1. Ti3MoCo2 [P4/mmm, #123]: SCAN DOS within ~0.4 eV of EF 0.869 states/eV per atom
2. half-Heusler CdCuSb: PBEsol ρ(300 K) 12.7 μΩ·cm
3. Ti3Mo5 [Im-3m, #229]: r2SCAN DOS within ~0.2 eV of EF 1.295 states/eV per atom
4. KBaSb [P4/nmm]: r2SCAN (remark: doubtful) direction-averaged hole mass mh (harmonic mean) 1.098 mₑ
5. Sc2Cu3In2 [R-3m]: MACE-MPA-0 (machine-learned potential) bulk modulus K 68 GPa
6. Y3Zn2CdIn6 [C2/m, #12], uniaxial [010] strain of +1%: r2SCAN minimum optical phonon frequency ω_min at the Γ point (imaginary modes negative) 44.08 cm-1
7. Rb2ZrCl6 [R-3]: HSE06+D3(BJ) minimum optical phonon frequency ω_min at the Γ point (imaginary modes negative) 22.13 cm-1
8. Ba2MgB2O6 [R-3m, #166]: HSE06+BSE electron–hole binding energy of the lowest direct excitonic state 0.646 eV, refractive index at 589 nm including excitonic effects 1.898
9. NaRa2O6Br [Fm-3m, #225], -1.5% equibiaxial strain in (001): r2SCAN atomic volume 14.4 Å^3/atom
10. SrLi2GeS2Se2 [C2, #5]: PET-OMat-S (machine-learned potential) minimum optical phonon frequency ω_min at the Γ point (imaginary modes negative) 80.11 cm-1
11. La2AuCu [Fm-3m]: r2SCAN DOS within ~0.2 eV of EF 0.807 states/eV per atom, Fermi velocity averaged over the Fermi surface 4.424 10⁵ m/s
12. CdB2TiO6 [R-3, #148]: LDA+U average electronic part of the relative permittivity 4.579, zero-frequency electronic refractive index (directional average) 2.140, ne − no -0.189
13. ZrTiSe4 [P2/m, #10], +3% biaxial strain in (100), no Poisson relaxation: rVV10 (remark: doubtful: the average over energy may be far from the value at the Fermi level itself, and can even change the other way) DOS within ~0.2 eV of EF 0.226 states/eV per atom
14. GeSi4C4Sn [P3m1, #156]: r2SCAN formation energy 0.21 eV/atom
15. Sn3PbS8 [P422, #89]: HSE06 DOS within ~0.4 eV of EF 0.025 states/eV per atom
16. defect stannite ZnIn2Se4 [I-42m]: r2SCAN atomic volume 27.6 Å^3/atom; vs experiment: ZnIn2Se4 (I-4): volume = 26.60 Å³/atom (diffraction)
17. LiSr2CuO4 [P4/mmm, #123], at the lattice parameters of LiSr2AgO4: r²SCAN+D4 (remark: doubtful) εs 59.6
18. CaCu4As2 [R-3m], +2.25% shear strain between [0001] and [1-100]: r2SCAN DOS within ~0.2 eV of EF 0.188 states/eV per atom, E_strained − E_unstrained 0.523 meV atom⁻¹, shearing stress 0.486 GPa
19. NbMoSi [Ima2, #46]: r2SCAN ρ(300 K) 46.3 μΩ·cm
20. Pb5S4Te [R-3m, #166], +1% equibiaxial strain in (11-20): PBEsol minimum optical phonon frequency ω_min at the Γ point (imaginary modes negative) 25.98 cm-1
21. GaAs [Cmc21, #36]: r2SCAN Hill-averaged shear modulus GH 46.67 GPa, E_Hill 115.2 GPa, ν_VRH 0.234, longitudinal wave velocity of the polycrystalline aggregate 5.047 km/s, transverse elastic wave velocity in the polycrystal 2.974 km/s, elastic Debye temperature θD 346.2 K; vs experiment: GaAs (F-43m): Young's modulus = 117 GPa, Poisson's ratio = 0.244 (isotropic average of measured elastic constants), longitudinal speed of sound = 5150 m/s, transverse speed of sound = 3.35 km/s (single crystal, 300 K, piezoelectrically active shear mode); GaAs (phase not stated): shear modulus = 46.6 GPa (isotropic average); GaAs (zincblende, F-43m): Debye temperature = 345 K (0 K, from elastic constants)
22. YAgSSe [Cmm2, #35], uniaxial [010] strain of +0.75%: r2SCAN longest Ag–X distance (X = first-shell neighbor) 2.688 Å, average transverse strain -0.223 %
23. Ag2PbS2Te [Imm2, #44]: r2SCAN theoretical density 6.046 g cm⁻³, avg. NN distance rNN 2.585 Å, a-axis lattice constant 4.401 Å, b lattice parameter 12.68 Å, lattice parameter c 6.048 Å, average Pb-site bond length (2 nearest neighbors) 2.530 Å
24. BaTa2Se6 [P-31m, #162]: SevenNet-l3i5 (machine-learned potential) (remark: without LO-TO splitting) top zone-centre optical mode 212 cm-1